Simulation summary

PBEsol run on Sn2Ge5Pb (P3m1) finished: formation energy = 0.16 eV per atom
PBE run on Ru-Pt compound RuPt (P4/mmm), with the lattice vectors of FeRu (remark: without LO-TO splitting) finished: highest zone-center phonon frequency = 326 cm⁻¹
GFN1-xTB (tight binding) run on titanium oxide TiO2 (P3_121), uniaxially strained by +1.6% along [1-100] (remark: doubtful) finished: energy relative to the unstrained cell = 0.642 meV/atom, uniaxial stress, positive in tension = 0.769 GPa
SevenNet-l3i5 (machine-learned potential) run on lithium niobium tantalum oxide Li2NbTaO6 (R-3), R-3 site ordering, fraction of unlike pairs = 100% finished: transverse speed of sound in a polycrystal = 2.428 km/s, elastic Debye temperature = 357.4 K
LDA run on Sr2ZrNbO6 (P4/mmm) finished: formation energy = -3.62 eV per atom
PBE run on cobalt nickel bismuth arsenide Co2Ni2BiAs3 (Pmm2), at 20 GPa finished: density of states within about 0.2 eV of the Fermi level = 0.566 states/eV per atom
SevenNet-l3i5 (machine-learned potential) run on Ta2TiRuO8 (P2/m) finished: shear modulus (Hill average) = 69.26 GPa, Young's modulus (Hill average) = 188.7 GPa
PBEsol run on Ni4TiAl3 (Im-3m), on the lattice of Ni4Al3Sn finished: largest spin moment on one atom = 0.000 μB, Poisson's ratio (Hill average) = 0.294, longitudinal speed of sound in a polycrystal = 6.276 km/s, transverse speed of sound in a polycrystal = 3.389 km/s, elastic Debye temperature = 483.5 K
PBEsol run on Fe3NiN (Pm-3m) finished: density of states within about 0.2 eV of the Fermi level = 1.183 states/eV per atom, spin polarisation near the Fermi level = -40.10 %, shear modulus (Hill average) = 74.46 GPa, Young's modulus (Hill average) = 192.6 GPa, elastic constant C11 = 288.0 GPa, elastic constant C12 = 88.64 GPa
PBE run on Zr-Cu compound ZrCu (Pm-3m) finished: elastic constant C44 = 46.95 GPa
PBEsol run on GeSi11 (R3) (remark: doubtful: the gap is so narrow that the bands may be inverted) finished: mean electron effective mass = 0.27 electron masses
LAK run on bcc W finished: volume = 16.2 Å³ per atom [observed: volume 15.85 Å³/atom (diffraction)]